Cu2CoSnS4 in Fmm2 by DFT-PBEsol → maximum site-projected spin moment 1.806 μB
Br4CoCr in Cmmm, no. 65, at 6 GPa by DFT-HSE06 → maximum site-projected spin moment 3.068 μB
AuCrO2 in R-3m, no. 166, at 10 GPa by LDA (VWN) → maximum site-projected spin moment 2.530 μB
F6Mn2Na in P321, no. 150 by DFT-r2SCAN → maximum site-projected spin moment 4.540 μB
MnPS3 in C2/m, no. 12 by SCAN (remark: not the ground state) → maximum site-projected spin moment 4.411 μB [observed: ordered moment = 4.43 μB (monoclinic layered, antiferromagnetic, for Mn, neutron powder diffraction)]
AgMoP2Se6 in C2, no. 5 by r2SCAN+rVV10 → maximum site-projected spin moment 2.361 μB
Li2Co3F8 in R-3m by LDA+U → maximum site-projected spin moment 2.697 μB
Bi2RuAlO6 in Fm-3m, at 4 GPa by DFT-PBEsol (remark: doubtful) → maximum site-projected spin moment 0.389 μB
Co2Cr2K3O8 in Pmmn, no. 59 by PBE+U → maximum site-projected spin moment 2.850 μB
O3PbV in P4mm, no. 99, spins alternating (110) planes by DFT-HSE06 → maximum site-projected spin moment 0.991 μB
Ge2Mn3NiPd4 in R-3m, no. 166 by DFT-PBE → maximum site-projected spin moment 3.900 μB
rutile MnO2, -1.5% biaxial strain in the (001) plane, other dimensions held by DFT-HSE06 → maximum site-projected spin moment 2.485 μB [observed: unstrained MnO2 (P42/mnm): ordered moment = 2.34 μB (for Mn)]